PET-MAD-S 1.6 (machine-learned potential) predicts that Ta substituting for Hf (next to 4 Al, 6 Hf and 2 Zr) in Hf2ZrAl [Pmm2] (1 in 16) has a substitution energy E_sub of 0.43 eV. AM05 gives a (001) slab of PtCuAl2 [P21] (4.8 Å film) (remark: doubtful: it includes the strain energy of another functional's geometry) a surface energy σ of 1.44 J m⁻². PBEsol gives a (11-20) slab of Ga3P2As [P3m1] (7.8 Å film) a surface energy σ of 0.78 J m⁻². r2SCAN+D3(BJ)-ATM gives the (100) surface of NbSiAs [P4/nmm] (10.4 Å film) a surface energy σ of 2.23 J m⁻². PBEsol gives zincblende SnC [F-43m] a calculated band gap of 0.78 eV. PBE predicts that the (100) surface of YSc2InN4 [I-4m2] (4.7 Å film) has an electron affinity χ of 2.69 eV. PBE predicts that a neutral Mg-on-Si antisite (MgSi) in chalcopyrite MgSiN2 [I-42d] (32-atom cell, from the pure elements) (remark: doubtful: it includes the strain energy of another functional's geometry) has a formation enthalpy of 6.18 eV. PBE+D3(BJ) gives a sheet of ordered MgBr0.5Cl1.5 [C2/m] (2 layers) an ionization potential of 7.84 eV. HSEsol gives a sheet of Bi4S3Te3 [Cm] (2 layers) (remark: doubtful) an ionization potential of 5.06 eV. PBE predicts that substitutional N on the O site (NO) (2-fold site) in Au2O3 [Fdd2] (8.33% N) has an a of 10.64 Å, a b-axis lattice constant of 12.99 Å, a cell length c of 4.052 Å, a mean dopant-site bond length (CN = 2) of 1.961 Å and a relative change in volume per atom of 0.744 %. PBE predicts that a neutral Ni vacancy (VNi) (site 2 of 3) in PtNi3Si4 [Pm] (32-atom cell) has a density of states N(E) averaged over approximately EF ± 0.4 eV of 0.301 states/eV per atom. PBEsol gives the (010) surface of HfSiO4 [Cmmm] (16.4 Å film) an electron affinity χ of 5.50 eV. r²SCAN gives NaCl-type ZrP (remark: doubtful: the k-mesh, or the interpolation on it, may be too coarse) a density of states N(E) averaged over approximately EF ± 0.4 eV of 0.453 states/eV per atom. r²SCAN predicts that a (10-10) slab of NiAs-type SnCu (14.3 Å film) has a work function Φ of 4.44 eV. PET-OMAD-S (machine-learned potential) gives the (11-20) surface of Ga2NP [R3m] (7.0 Å film) a surface energy σ of 0.60 J m⁻². PBEsol predicts that the (11-20) surface of InAlSb2 [R3m] (4.5 Å film) (remark: doubtful: it includes the strain energy of another functional's geometry) has a surface energy σ of 0.43 J m⁻². TPSS gives Y4Hf2TiSnO14 [C2/m] a ΔEf of -3.34 eV/atom. PBEsol predicts that Ge substituting for P in SrZnPF [P4/nmm] (1 in 8) (remark: doubtful) has a total magnetic moment per cell of 0.332 μ_B and a max. atomic spin moment ms of 0.060 μ_B. HSE06 predicts that a sheet of InSbSeTe2 [R3m] (2 layers) has a calculated band gap of 0.72 eV. PBEsol gives LiAlSi [P4/nmm] an atomic volume of 17.4 A^3/atom. As measured, LiAlSi (F-43m) has a volume of 17.38 Å³/atom (diffraction). PBEsol gives a (111) slab of L12 MgAg3 (9.4 Å film) a surface energy σ of 1.02 J m⁻². PBE gives a (001) slab of W2MoSi6 [C222] (13.2 Å film) a work function Φ of 4.23 eV. HSE06@PBE gives substitutional Zn on the Cd site (ZnCd) in ordered CdSnAs0.5P1.5 [C2] (1 in 8) a calculated maximum bandgap in the neighbourhood of the Fermi energy of 0.850 eV and a calculated E_LUMO − E_HOMO of 0.850 eV. PET-MAD-S 1.6 (machine-learned potential) predicts that a (10-10) slab of PbCdS2 [R-3m] (6.9 Å film) has a surface energy σ of 0.49 J m⁻².